As measured, V2O5 (Pmmn) has a band gap of 2.1 eV.
Q: What does DFT-HSE06 give for monoclinic V2O5 (space group No. 12)?
A: The calculated band-gap energy is 3.63 eV.

Q: What does DFT-HSE06 give for CsScSe2 (space group P63/mmc)?
A: The calculated band-gap energy is 2.28 eV.

Task: estimate the r2SCANh result for triclinic Ta7IrNdK7O24 (space group No. 1) (remark: 4f levels left out).
Answer: calculated band-gap energy 1.94 eV

Task: estimate the DFT-r2SCAN result for trigonal Ta2NaN3 (space group No. 164).
Answer: calculated band-gap energy 0.00 eV

Q: What does DFT-HSE06 give for triclinic Al6InAg24GdF48 (space group No. 1)?
A: The calculated band-gap energy is 2.81 eV.

Q: What does DFT-HSE06 give for Mg34SiTe36 (space group Pm)?
A: The calculated band-gap energy is 1.67 eV.

Q: What does DFT-HSE06 give for AgPbBiO2Te (space group P4/nmm)?
A: The calculated band-gap energy is 0.79 eV.

Task: estimate the DFT-r2SCAN result for tetragonal MnSi2 (space group No. 123).
Answer: calculated band-gap energy 0.00 eV

Q: What does DFT-HSE06 give for monoclinic Ti12O25 (space group No. 12)?
A: The calculated band-gap energy is 3.89 eV.

Task: estimate the DFT-r2SCAN result for hexagonal CsNb16V9Cr12Si6Bi2 (space group No. 187).
Answer: calculated band-gap energy 0.00 eV

Q: What does DFT-HSE06 give for orthorhombic SnPbCa2Se4 (space group No. 44)?
A: The calculated band-gap energy is 0.78 eV.

Q: What does PBE0 give for BaCaSiO4 (space group P212121)?
A: The calculated band-gap energy is 7.50 eV.

Experimentally, Ag2SrGeS4 (tetragonal Ag2BaGeS4 type, I-42m) has a band gap of 1.73 eV (powder, diffuse reflectance).
Q: What does HSE06+D3 give for orthorhombic Ag2SrGeS4 (space group No. 23)?
A: The calculated band-gap energy is 1.38 eV.

As measured, PdSeS (alloy, Pbca) has a band gap of 0.65 eV.
Q: What does HSE06 with spin-orbit coupling give for monoclinic PdSeS (space group No. 4)?
A: The calculated band-gap energy is 1.33 eV.

When W2ZrO8 (P213) is measured, the band gap is 4.0 eV (powder).
Task: estimate the G0W0 with spin-orbit coupling result for monoclinic W2ZrO8 (space group No. 11).
Answer: calculated band-gap energy 3.11 eV

Task: estimate the HSE06+D3 result for trigonal GeSi8C9 (space group No. 156).
Answer: calculated band-gap energy 2.88 eV

Q: What does DFT-HSE06 give for CaO2 (space group Pa-3)?
A: The calculated band-gap energy is 5.73 eV.

Task: estimate the DFT-HSE06 result for monoclinic WCsS3 (space group No. 12).
Answer: calculated band-gap energy 2.14 eV

Q: What does DFT-HSE06 give for K2Na4Sr12O15 (space group P-3m1)?
A: The calculated band-gap energy is 2.09 eV.

When InN (P63mc) is measured, the band gap is 0.68 eV (300 K, direct).
Q: What does DFT-r2SCAN give for wurtzite InN?
A: The calculated band-gap energy is 0.07 eV.

Q: What does r2SCAN+rVV10 give for Ni7RhCu7Zn13Ge4 (space group P4mm)?
A: The calculated band-gap energy is 0.00 eV.

Task: estimate the r2SCAN+U result for triclinic Ba4Fe3VS8O32 (space group No. 2).
Answer: calculated band-gap energy 2.39 eV

Task: estimate the DFT-HSE06 result for BaSr2Ge3O9 (space group P-1).
Answer: calculated band-gap energy 5.05 eV

Task: estimate the DFT-r2SCAN result for monoclinic Sr7BaSi4Se6 (space group No. 11).
Answer: calculated band-gap energy 1.38 eV